formula; symmetry; case; theory; remark; result; lab value
In3AlO6; R3, No. 146; In_Al^× center, 40-atom cell; DFT (PBE); -; "calculated largest eigenvalue gap in the neighborhood of the Fermi level 1.585 eV; calculated energy of the lowest unoccupied state relative to the highest occupied state 1.585 eV"; -
In2PBi; R3m; (11-20) surface, 8.8 Å film; DFT (PBEsol); -; calculated minimum direct band gap 0.647 eV; -
body-centered tetragonal indium(1 0 0) slab; -; 10.1 Å film; rev-vdW-DF2; doubtful; DOS within ~0.2 eV of E_F 0.590 states/eV per atom; -
WMoSe4; C2/m, No. 12; Mo_W^× center, 24-atom cell; r2SCAN+rVV10; -; "average outward relaxation of the first-neighbor shell around the defect 0.000 Å; maximum host-atom displacement 0.007 Å"; -
InP; -; (001) film, about 14 Å thick; DFT (PBE); -; "lattice constant a 3.913 Å; avg. NN distance r_NN 2.734 Å; out-of-plane distance between the outermost atoms 11.16 Å"; -
MnP2SnS6; C2, No. 5; -; rev-vdW-DF2; -; "direction-averaged hole mass m_h (harmonic mean) 0.963 m₀; highest spin magnetic moment among all atomic sites 4.201 μB"; -
Al2AsSb; Cm, No. 8; -; DFT (r2SCAN); -; calculated E_gap 1.4 eV; -
ZrSnS2Se2; Pm; sheet, 1 layer; PET-OMAD-S+D3(BJ) (machine-learned potential); -; cleavage energy E_cl 0.6 J m-2; -
PtAg3Cu4; R3m, No. 160; -; PET-OMat-S (machine-learned potential); without LO-TO splitting; highest optical phonon frequency at Γ 245 cm-1; -
Ge3Sn2Si3; Cm, No. 8; -; DFT (PBE); -; bulk modulus B_0 58 GPa; -
Sr2Ba2IrRhO8; Amm2, No. 38; -; DFT (PBE); doubtful; cell volume per atom 15 Å3/atom; -
BiSbTe3; -; two-dimensional crystal; CHGNet 0.3.0 (machine-learned potential); -; mixing enthalpy ΔH_mix with respect to Sb2Te3 and Bi2Te3 in the same 2D structure -15.08 meV per atom; -
InB2Al3P6; Cm; -; PET-OMat-S (machine-learned potential); -; cell volume per atom 18 Å3/atom; -
half-Heusler ScAuSn; -; Bi_Sn center, 1 in 8; DFT (PBEsol); -; "lattice constant a 6.442 Å; average bond length at the dopant site (4 nearest neighbors) 2.862 Å; volume change per atom 1.077 %"; -
K6Si2O7; P21/c, No. 14; H_i^× center, 30-atom cell, from the pure elements; DFT (PBEsol); doubtful: it includes the strain energy of another functional's geometry; defect formation enthalpy ΔH_f 1.8 eV; -
half-Heusler TaCoSb(1 1 0) slab; -; 6.3 Å film; PET-OMat-S (machine-learned potential); -; E_surf 1.1 J m-2; -
Os (osmium); P63/mmc, No. 194; N_i^× center, under +1.5% of biaxial strain in the (0001) plane, 36-atom cell, from the pure elements; DFT (PBE); doubtful: it includes the strain energy of another functional's geometry; defect formation enthalpy ΔH_f 3.7 eV; -
Cu3Ni; Pm-3m; -; EAM (force field); -; cell volume per atom 12 Å3/atom; -
Pb4S3O; -; sheet; DFT (PBEsol); doubtful: it includes the strain energy of another functional's geometry; mixing enthalpy ΔH_mix with respect to PbO and PbS in the same 2D structure 104.8 meV per atom; -
Ga2S3 (gallium(III) sulfide); R-3, No. 148; (11-20) surface, 12.4 Å film; HSE06@PBE; doubtful: the cells may differ in a second way, such as a distortion that only some of them made, so their differences needn't come from the stated change; calculated minimum direct band gap 2.684 eV; bulk Ga2S3 (Cc): band gap 3.4 eV
Y3In2Al2GaN8; Cm, No. 8; -; DFT (PBEsol); -; "density 6.380 g/cm3; avg. NN distance r_NN 2.174 Å; lattice constant a 21.09 Å; unit cell dimension b 3.214 Å; unit cell dimension c 5.656 Å; β (conventional cell) 96.27 deg"; -
InGa3As4; Amm2, No. 38; V_As^× center (next to 2 Ga and 2 In), 32-atom cell; DFT-LDA; doubtful; "total spin magnetic moment of the cell 0.409 μB; highest spin magnetic moment among all atomic sites 0.090 μB"; -
Ga4S3Te3; Cm; -; SevenNet-0 (machine-learned potential); doubtful: it includes the strain energy of another functional's geometry; formation energy per atom -0.2 eV per atom; -
CaHfO2F2; R3m, No. 160; Hf_i^× center, 24-atom cell; DFT (PBEsol); -; maximum host-atom displacement 0.171 Å; -
face-centered cubic iridium; -; -; DFT (r2SCAN); -; DOS within ~0.4 eV of E_F 0.892 states/eV per atom; -
Ni3S2 (nickel subsulfide); R32, No. 155; (0001) surface, 4.7 Å film; PET-MAD-S 1.6 (machine-learned potential); -; E_surf 1.4 J m-2; -
In2O3 (indium oxide); P3121, No. 152; (0001) surface, 7.4 Å film; DFT (PBEsol); -; ionization energy 6.8 eV; In2O3 (Ia-3): ionisation energy 8.15 eV
TaVNb2O10; Pm, No. 6; -; vdW-DF2; doubtful: it relaxed to a cell whose proportions differ from the given one's by over 8%; electron effective mass m* 2.06 m₀; -
zircon-type terbium vanadate; -; -; DFT (PBEsol); -; cell volume per atom 13 Å3/atom; volume 13.44 Å³/atom (diffraction)
CsPbBr3 (cesium lead bromide); I4/mcm, No. 140; (1 0 0) surface, 4.2 Å film; PET-OMat-S (machine-learned potential); -; E_surf 0.2 J m-2; -
trigonal lithium niobate; -; -; DFT (r2SCAN); -; bulk modulus B_0 117 GPa; bulk modulus 115.4 GPa (single crystal, 298 K, constant E, Reuss value from measured single-crystal elastic constants)
SiGe7; Amm2; As substituting for Ge (site 2 of 5), 1 in 28; DFT (r2SCAN); doubtful: it includes the strain energy of another functional's geometry; substitutional energy 0.6 eV; -